Simulation summary

r2SCAN meta-GGA gives Pt5PbP [P4/mmm] (-2.4% biaxial strain in the (110) plane) a lattice constant a of 3.971 Å, a unit cell dimension c of 7.114 Å, a mass density of 17.98 g/cm^3, an avg. NN distance rNN of 2.513 Å, a distance from phosphorus to the closest atom in its first coordination shell of 2.421 Å and a longest P–neighbour distance in the first coordination sphere of 2.421 Å.
r2SCAN meta-GGA gives rhombohedral MgSnPb3Te5 [R3m, no. 160] (-1% uniaxial deformation along [11-20]) a lattice constant a of 4.513 Å, a unit cell dimension c of 55.75 Å, a mass density of 7.150 g/cm^3, an avg. NN distance rNN of 3.156 Å, a distance from magnesium to the closest atom in its first coordination shell of 3.012 Å and a longest Mg–neighbour distance in the first coordination sphere of 3.103 Å.
r2SCAN meta-GGA predicts that tetragonal Ni2CuTi5 [I4/mmm, no. 139] has a lattice constant a of 6.091 Å, a unit cell dimension c of 6.155 Å, a mass density of 6.114 g/cm^3 and an avg. NN distance rNN of 2.647 Å.
HSE06+D3 predicts that Ca2PbCl6 [P-31m] (+1.5% biaxial strain in the (0001) plane) has a lattice constant a of 7.368 Å, a unit cell dimension c of 5.801 Å, a mass density of 3.044 g/cm^3, an avg. NN distance rNN of 2.789 Å, a distance from calcium to the closest atom in its first coordination shell of 2.774 Å and a longest Ca–neighbour distance in the first coordination sphere of 2.774 Å.
DFT (PBEsol) predicts that tetragonal dibarium ferrite (Ba2Fe2O5) [P4/mmm, no. 123] (spin-parallel state) has a lattice constant a of 3.868 Å, a unit cell dimension c of 8.007 Å, a mass density of 6.465 g/cm^3 and an avg. NN distance rNN of 2.105 Å.
HSE06 hybrid DFT gives MgZn2O3 [P-3m1] a lattice constant a of 3.010 Å, a unit cell dimension c of 14.76 Å, a mass density of 5.824 g/cm^3, an avg. NN distance rNN of 2.124 Å, a distance from zinc to the closest atom in its first coordination shell of 2.137 Å and a longest Zn–neighbour distance in the first coordination sphere of 2.145 Å.
DFT (PBEsol) gives orthorhombic GaHg2PtGd4 [Pmmm, no. 47] (-0.75% uniaxial deformation along [010]) a lattice constant a of 3.611 Å, a lattice parameter b of 7.021 Å, a unit cell dimension c of 7.380 Å, a mass density of 11.49 g/cm^3, an avg. NN distance rNN of 3.072 Å and a distance from gadolinium to the closest atom in its first coordination shell of 3.020 Å.
r2SCAN meta-GGA gives rhombohedral In7P4As3 [R3m, no. 160] a lattice constant a of 4.237 Å, a unit cell dimension c of 72.67 Å, a mass density of 5.082 g/cm^3 and an avg. NN distance rNN of 2.582 Å.
r2SCAN meta-GGA predicts that monoclinic Au3Pd2La2 [C2/m, no. 12] (biaxial ε∥ = +0.75%, (010) plane) has a lattice constant a of 10.15 Å, a lattice parameter b of 4.357 Å, a unit cell dimension c of 7.333 Å, a mass density of 11.77 g/cm^3, an avg. NN distance rNN of 2.875 Å and a distance from gold to the closest atom in its first coordination shell of 2.798 Å.
r2SCAN meta-GGA gives orthorhombic silver tetrathioarsenate (Ag3AsS4) [Pmn21, no. 31] a lattice constant a of 7.809 Å, a lattice parameter b of 6.982 Å, a unit cell dimension c of 6.606 Å, a mass density of 4.857 g/cm^3 and an avg. NN distance rNN of 2.317 Å. In experiments on it, a = 7.801, b = 6.973, c = 6.567 Å (diffraction, on the paper's own axes).
DFT (PBEsol) gives monoclinic Sn5SSe4 [C2/m, no. 12] (at p = 3 GPa) a lattice constant a of 13.62 Å, a lattice parameter b of 4.116 Å, a unit cell dimension c of 10.06 Å, a mass density of 6.364 g/cm^3, an avg. NN distance rNN of 2.882 Å and a distance from sulfur to the closest atom in its first coordination shell of 2.846 Å.
HSE06 hybrid DFT gives monoclinic ditantalum pentoxide (Ta2O5) [C2/m, no. 12] (+1.6% uniaxial deformation along [001]) a lattice constant a of 8.674 Å, a lattice parameter b of 6.644 Å, a unit cell dimension c of 5.983 Å, a mass density of 5.755 g/cm^3, an avg. NN distance rNN of 1.872 Å and a distance from tantalum to the closest atom in its first coordination shell of 1.850 Å. Experimentally, unstrained Ta2O5 (phase not stated) has a density of 8.2 g/cm³ (given as specific gravity).
DFT (PBEsol) gives Ba2BiTaO6 [R-3] (at 6 GPa) a lattice constant a of 6.008 Å, a unit cell dimension c of 14.32 Å, a mass density of 8.466 g/cm^3, an avg. NN distance rNN of 2.141 Å, a distance from barium to the closest atom in its first coordination shell of 2.623 Å and a longest Ba–neighbour distance in the first coordination sphere of 2.623 Å.
HSE06+D3 predicts that Hf2SnS5Se [P3m1] (-3% biaxial strain in the (0001) plane) has a lattice constant a of 3.538 Å, a unit cell dimension c of 18.52 Å, a mass density of 5.914 g/cm^3, an avg. NN distance rNN of 2.529 Å, a distance from selenium to the closest atom in its first coordination shell of 2.630 Å and a longest Se–neighbour distance in the first coordination sphere of 2.630 Å.
r2SCAN meta-GGA gives orthorhombic Ni2WSi3 [Pmc21, no. 26] (biaxial ε∥ = -0.75%, (100) plane) a lattice constant a of 3.454 Å, a lattice parameter b of 8.577 Å, a unit cell dimension c of 5.144 Å, a mass density of 8.402 g/cm^3, an avg. NN distance rNN of 2.296 Å and a distance from tungsten to the closest atom in its first coordination shell of 2.501 Å.
DFT (PBEsol) gives GdMn2Si2 [I4/mmm] (-0.8% biaxial strain in the (001) plane) a lattice constant a of 3.827 Å, a unit cell dimension c of 10.33 Å, a mass density of 7.098 g/cm^3, an avg. NN distance rNN of 2.462 Å, a distance from silicon to the closest atom in its first coordination shell of 2.333 Å and a longest Si–neighbour distance in the first coordination sphere of 2.494 Å. Measurements on unstrained GdMn2Si2 (I4/mmm) find a = 3.948, c = 10.468 Å (powder X-ray diffraction).